Compound, Symmetry, Theory, Result, measured
Mn4B3C, Amm2, PBE, density 6.72 g/cm³; energy above competing phases 118 meV/atom; cohesive energy 5.55 eV/atom; states at Fermi level 0.38 per eV per atom, -
Fe2NiPd2Pt3, Pmm2, r2SCAN, volume 14.0 Å³ per atom, -
Cs2NaSb7, P1, HSEsol, volume 41.8 Å³ per atom, -
NaLi2F3, P-3m1, r2SCAN, density 2.79 g/cm³; energy above competing phases 38 meV/atom; cohesive energy 4.20 eV/atom, -
FeZrF6, P-1, r2SCAN+U, volume 15.4 Å³ per atom, -
LiAgAl2S4, Pc, PBE, volume 21.0 Å³ per atom, -
Cr2O3F, P1, r2SCAN+U, energy of formation -2.34 eV per atom, -
Ta2WCP, Cmcm, r2SCAN, shear modulus 86 GPa; Young's modulus 233 GPa, -
BaMnF4, Cmc21, r2SCAN+rVV10, largest atomic moment 4.15 μB; magnetisation 0.00 T; lead of parallel spins over the best other order -26.2 meV per magnetic atom, "ordered moment 4.8 μB (for Mn, neutron diffraction)"
CaNiO3, P6_322, r2SCAN, energy of formation -1.92 eV per atom, -
KMn2F6, Fm-3m, PBE, energy of formation -2.54 eV per atom, -
CsLaHf2O6, Pmc21, HSE06, calculated band gap 5.06 eV, -